Computed values

According to DFT-r2SCAN, B₅Ca₂Ru₃ (C2) has a C46 of 3.7 GPa.

At the DFT-r2SCAN level, BGaMo₂ (P6₃/mmc) shows a mean atomic volume of 13.5 Å³ per atom.

According to DFT-HSE06, CaV2O4 (C2221) has a max. abs. magnetic moment per V atom (within atomic spheres) of 1.47 Bohr magnetons. Measurements on CaV2O4 (low-temperature monoclinic distorted CaFe2O4 type, P21/c) find an ordered moment of 1.3 μB (single crystal, for V, 4.2 K, zero-field 51V NMR).

According to r2SCAN+U+rVV10 shifted to the HSE06 gap, Br₆CdCrCs₂ (I4/mmm) has a theoretical absorption onset relative to the band gap of 0.26 eV, a threshold energy for direct absorption of 10 per micrometer of 2.43 eV and an ideal solar conversion efficiency of a 0.5 micron thick PV cell without phonon-assisted absorption of 18.3 %.

At the r2SCAN+rVV10 level, C₄H₄N₂NiO₁₀V₄ (Cmcm) shows a mean net atomic charge of Ni from Bader analysis of 1.39 e, a mean net atomic charge of V from Bader analysis of 2.22 e, a mean net atomic charge of C from Bader analysis of 0.58 e, a mean net atomic charge of O from Bader analysis of -1.05 e, a mean net atomic charge of N from Bader analysis of -1.30 e and a mean net atomic charge of H from Bader analysis of 0.12 e.

At the DFT-r2SCAN level, Be₁₂Cr (I4/mmm) shows a mean net atomic charge of Cr from Bader analysis of 0.47 e and a mean net atomic charge of Be from Bader analysis of 1.07 e.

According to r2SCAN+rVV10, LiNaPaSe₃ (P2₁/m) has a largest on-site spin moment (sphere-integrated) of 0.94 Bohr magnetons.

According to DFT-HSE06, F₆Ga₂Mn (C2/c) has a max. abs. magnetic moment per Mn atom (within atomic spheres) of 4.27 Bohr magnetons.

According to DFT-r2SCAN, HfNZr₃ (Pm-3m) has a ratio of absorption cross-section to particle volume for a small sphere suspended in water at wavelengths of 400 to 700 nm of 14 μm²/μm³ and a ratio of absorption cross-section to particle volume for a small sphere suspended in water at wavelengths of 700 to 1350 nm of 5.6 μm²/μm³.

At the DFT-r2SCAN level, IrNb₂Rh (P4/mmm) (remark: metallic, and in good metals electrons carry most of the heat) shows a Pugh's ductility index (B/G) of 2.72, a longitudinal acoustic velocity of 5.48 km/s, a v_t of 2.72 km/s, a v_m of 3.05 km/s, a Debye temperature of 363 K and a theoretical minimum κ_L of 0.97 W m⁻¹ K⁻¹.

At the DFT-r2SCAN level, langasite-type Ga₅GeLa₃O₁₄ shows an electric field gradient (EFG) V_zz at lanthanum nuclei of 12.7 ×10²¹ V/m², an asymmetry parameter η of the La EFG tensor of 0.92, a modulus of the lanthanum nuclear quadrupole coupling e²Qq/h of 63.3 MHz, a highest NQR transition frequency for La of 12.3 MHz, an electric field gradient (EFG) V_zz at germanium nuclei of -2.33 ×10²¹ V/m² and an asymmetry parameter η of the Ge EFG tensor of 0.00.

At the DFT-r2SCAN level, NiAs-type MnSb (P6₃/mmc) shows a real part of the dielectric constant at a wavelength of 633 nm of -4.6 and an imaginary permittivity ε″ at 633 nm of 13.

At the DFT-r2SCAN level, AlBCr (Cmcm) shows an unscreened free-carrier plasma energy ħω_p of 1.99 eV, a smallest principal value of unscreened ħω_p of 1.24 eV, a lowest plasmon excitation energy of 22.04 eV, an absorptance averaged over the solar spectrum in the opaque limit of 50 %, a daylight transmittance of a 10 nm film of 20 % and a width of the hyperbolic frequency range of 0.00 eV.

According to r2SCAN+rVV10, F₁₀MgTe₂ (Ibam) has an average QTAIM atomic volume of Mg of 5.2 Å^3, an average QTAIM atomic volume of Te of 15.3 Å^3 and an average QTAIM atomic volume of F of 14.0 Å^3.

According to DFT-r2SCAN, Lu2MoO6 (I41/acd) has a basal-plane hole effective mass of 1.3 m0.

At the DFT-r2SCAN level, CuNiSe3 (C2/m) shows an electric field gradient (EFG) V_zz at copper nuclei of -2.42 ×10²¹ V/m², an asymmetry parameter η of the Cu EFG tensor of 0.71, a modulus of the copper nuclear quadrupole coupling e²Qq/h of 12.9 MHz, a highest NQR transition frequency for Cu of 6.96 MHz, an electric field gradient (EFG) V_zz at nickel nuclei of 1.48 ×10²¹ V/m² and an asymmetry parameter η of the Ni EFG tensor of 0.55.

At the DFT-r2SCAN level, La₃Si₄Zn₂ (C2/m) shows a C11 of 168 GPa, a C12 of 46.0 GPa, a C13 of 35.4 GPa, a C22 of 178 GPa, a C23 of 46.0 GPa and a C33 of 184 GPa.

At the DFT-r2SCAN level, CsAuO2 (Cmcm) shows a 5p orbital population per Cs atom (occupied states) of 5.9, an occupied Cs 5p band centre relative to the VBM of -7.75 eV, a 5d orbital population per Au atom (occupied states) of 8.8, an occupied Au 5d band centre relative to the VBM of -4.16 eV, a 2p orbital population per O atom (occupied states) of 5.0 and an occupied O 2p band centre relative to the VBM of -2.88 eV.

According to DFT-r2SCAN, CuPdY (P-6m2) has a lightness (L*) of 76, a CIE a* of -4, a b* coordinate in CIELAB colour space of -2 and a chroma in the CIE L*a*b* colour space of 5.

At the DFT-r2SCAN level, CrRh4CuIn2 (P4/mmm) shows a 3d orbital population per Cr atom (occupied states) of 4.8, an E_F-referenced center of mass of the occupied Cr 3d partial DOS of -2.08 eV, a 4d orbital population per Rh atom (occupied states) of 8.4, an E_F-referenced center of mass of the occupied Rh 4d partial DOS of -2.33 eV, a 3d orbital population per Cu atom (occupied states) of 9.7 and an E_F-referenced center of mass of the occupied Cu 3d partial DOS of -2.16 eV.

At the r2SCAN+U level, YCu3O4 (Pm-3n) shows a formation energy per atom of -1.66 eV atom⁻¹.

According to DFT-r2SCAN, In₄Sc₅Zn (P4/mmm) has a density of states at the Fermi energy of 0.50 per eV per atom.

According to DFT-r2SCAN, Al₂F₇Fr (P2/m) has a b-axis electron effective mass of 0.44 m0, an electron effective mass along [101] of 0.47 m0 and an electron m* at 13° relative to [10−1] of 0.53 m0.

At the DFT-r2SCAN level, Pd₉SbY₂ (P4/mmm) shows a density of states at the Fermi energy of 0.17 per eV per atom.